* trigonal tantalum tungsten chromium nitride (TaWCrN3) (P3m1): r2SCAN (remark: doubtful) spin polarization P close to the Fermi level 10.42 %
* tetragonal tungsten chromium oxide (WCrO6) (P4/mmm): PBE (remark: doubtful) spin polarization P close to the Fermi level -27.97 %
* monoclinic RhPt2Pd2Au3 intermetallic (P2/m), (001) biaxial strain, ε = -1%: PBE (remark: doubtful: the k-mesh, or the interpolation on it, may be too coarse) spin polarization P close to the Fermi level -6.48 %, largest local spin magnetic moment μ_spin 0.421 μB
* tetragonal lanthanum silver vanadium oxide (LaAgV2O6) (P4/mmm): PBE (remark: doubtful) spin polarization P close to the Fermi level 81.53 %
* CoRu (R-3m): LDA (remark: not the ground state; doubtful) spin polarization P close to the Fermi level 5.91 %, largest local spin magnetic moment μ_spin 0.490 μB
* cubic SrVO3, (110) biaxial strain, ε = -1%: PBE (remark: doubtful) spin polarization P close to the Fermi level 15.27 %, largest local spin magnetic moment μ_spin 0.318 μB
* L12 PtNi3, lattice fixed to that of PtCu3: PBEsol spin polarization P close to the Fermi level -75.39 %, largest local spin magnetic moment μ_spin 0.735 μB
* cubic iron carbide (Fe4C) (P-43m): PBE spin polarization P close to the Fermi level -61.83 %, largest local spin magnetic moment μ_spin 2.139 μB
* cubic MnFePd6 intermetallic (Fm-3m): PBEsol (remark: doubtful) spin polarization P close to the Fermi level -23.21 %
* cubic cesium sodium cobalt fluoride (Cs2NaCoF6) (Fm-3m), -1.5% [111] uniaxial strain: PBE spin polarization P close to the Fermi level -100 %, largest local spin magnetic moment μ_spin 3.008 μB
* Mn5Si3-type V5Si3: RPBE spin polarization P close to the Fermi level 2.34 %, largest local spin magnetic moment μ_spin 0.465 μB
* orthorhombic CoFe4 intermetallic (Fmmm): PBEsol spin polarization P close to the Fermi level 8.09 %, largest local spin magnetic moment μ_spin 2.388 μB
* tetragonal strontium nickel tungsten oxide (Sr2NiWO6) (P4/mbm): SCAN spin polarization P close to the Fermi level 56.27 %, largest local spin magnetic moment μ_spin 1.480 μB; vs expt.: Sr2NiWO6 (tetragonal B-site ordered double perovskite, I4/m): ordered moment 1.9 μB (for Ni, 1.5 K, neutron powder diffraction)
* vanadium tin selenide (VSnSe4), freestanding sheet, uniaxial strain εyy = +0.5%, y in-plane and ⊥ shortest lattice vector: PBEsol (remark: doubtful) spin polarization P close to the Fermi level 49.43 %, largest local spin magnetic moment μ_spin 0.830 μB
* trigonal CoPdMn intermetallic (P-3m1): PBEsol (remark: not the ground state) spin polarization P close to the Fermi level 7.14 %
* trigonal Mn3Co6Ga2Sn intermetallic (P-3m1), lattice fixed to that of Mn3Co6Ga2Ge: PBE (remark: doubtful: the average over energy may be far from the value at the Fermi level itself, and can even change the other way) spin polarization P close to the Fermi level 65.52 %
* cubic YNi3 intermetallic (Pm-3m): PBEsol (remark: doubtful) spin polarization P close to the Fermi level -45.18 %
* orthorhombic ZrCrCu6 intermetallic (Pmm2): PBE spin polarization P close to the Fermi level 6.52 %
* RuPO3, freestanding sheet: PBEsol (remark: doubtful) spin polarization P close to the Fermi level -30.26 %
* rhombohedral iron oxide (Fe7O8) (R-3m), -3% [0001] uniaxial strain: PBEsol spin polarization P close to the Fermi level -13.22 %, largest local spin magnetic moment μ_spin 3.531 μB
* rhombohedral Co5Mo3 intermetallic (R32), lattice fixed to that of W5Mo3: AM05 spin polarization P close to the Fermi level -10.72 %, largest local spin magnetic moment μ_spin 0.976 μB
* rutile VO2 (P4_2/mnm), (001) biaxial strain, ε = +2.4%: PBEsol (remark: doubtful) spin polarization P close to the Fermi level 70.11 %, strain energy Es 14.30 meV per atom
* Fe3O5 (Amm2), +3% shear strain between [010] and [100]: PBE spin polarization P close to the Fermi level -37.20 %, largest local spin magnetic moment μ_spin 3.461 μB, strain energy Es 1.955 meV per atom, shear component of the stress tensor 1.917 GPa
* hexagonal ErZn5 intermetallic (P6/mmm): PBE spin polarization P close to the Fermi level -72.19 %, largest local spin magnetic moment μ_spin 2.433 μB